Calculations on Fe2Pt3 (space group I4/mmm) with PBE yield a density of states within about 0.2 eV of the Fermi energy of 0.681 states/eV per atom and a largest atomic spin magnetic moment of 2.972 Bohr magnetons.
With WC, we obtain for Ge2CO6 (space group C2) a calculated min. direct gap of 3.708 eV.
With PET-OMat-S (machine-learned potential), we obtain for monoclinic HfO2 (space group P21/c) (+1% biaxial strain in the (001) plane) a mean atomic volume of 11.8 Å3/atom. In experiments on unstrained HfO2 (P21/c), the volume is 11.53 Å³/atom (diffraction).
With r2SCAN, we obtain for cubic perovskite CaNbO3 (space group Pm-3m) a mean atomic volume of 12.8 Å3/atom.